Calculated properties

- Sc2RuNi (space group P4/mmm): HSEsol DOS within ~0.2 eV of EF 0.253 states/eV per atom, mean Fermi velocity ⟨vF⟩ 5.095 10⁵ m/s
- NbPtCu4 (space group No. 216): r2SCAN a-axis lattice constant 6.756 angstrom, mass per unit volume 11.68 g/cm3, average nearest-neighbor distance 2.524 angstrom
- Mg6ZrS8 (space group No. 225): PBEsol calculated Eg^dir 1.948 eV
- Ta2Si (space group I4/mcm): r2SCAN DOS within ~0.2 eV of EF 0.499 states/eV per atom
- Sn5C3Si2 (space group No. 8): r2SCAN+SOC (remark: doubtful: it includes the strain energy of another functional's geometry) ΔEf 0.64 eV/atom
- MoCuAl (space group Imma): BEEF-vdW DOS within ~0.2 eV of EF 0.486 states/eV per atom
- Pb4CdSTe4 (space group No. 166), at a pressure of 6 GPa: r2SCAN (remark: without LO-TO splitting) highest-frequency Γ mode without LO–TO splitting 213 cm⁻¹
- Sb4Se4Br3Cl (space group No. 156): rVV10 average volume per atom 30.1 Å3/atom
- B2NP (space group No. 115), at a pressure of 4 GPa: TPSSh average volume per atom 8.6 Å3/atom
- Mg6S3OSe2 (space group P1): SevenNet-l3i5 (machine-learned potential) ΔEf -1.49 eV/atom
- CoSb3 (cobalt triantimonide) (space group No. 204), at a pressure of 1.5 GPa: LDA average volume per atom 22.1 Å3/atom [expt.: CoSb3 (Im-3) at ambient pressure: volume = 23.05 Å³/atom (diffraction)]
- InN (indium nitride), -2.4% uniaxial deformation along [11-20]: AM05 (remark: doubtful: the result may have an error that comes from the set-up or the analysis) lowest zone-center optical phonon frequency (negative if imaginary) 80.80 cm⁻¹
- ZrTa2Ru (space group P4mm): HSE06 (remark: without LO-TO splitting) highest-frequency Γ mode without LO–TO splitting 226 cm⁻¹
- SiC (silicon carbide) (space group No. 65), at a pressure of 2 GPa: LDA average volume per atom 14.0 Å3/atom [expt.: SiC (R3m) at ambient pressure: volume = 10.33 Å³/atom (diffraction)]
- rhombohedral aluminum carbide: MACE-MPA-0 (machine-learned potential) average volume per atom 11.6 Å3/atom [expt.: volume = 11.42 Å³/atom (diffraction)]
- Zr2Ni4ZnAl (space group No. 164): PET-OMat-S (machine-learned potential) GH 54.39 GPa, E_Hill 145.0 GPa, second-order elastic constant C11 222.8 GPa, second-order elastic constant C12 112.0 GPa, second-order elastic constant C13 102.0 GPa, second-order elastic constant C33 227.8 GPa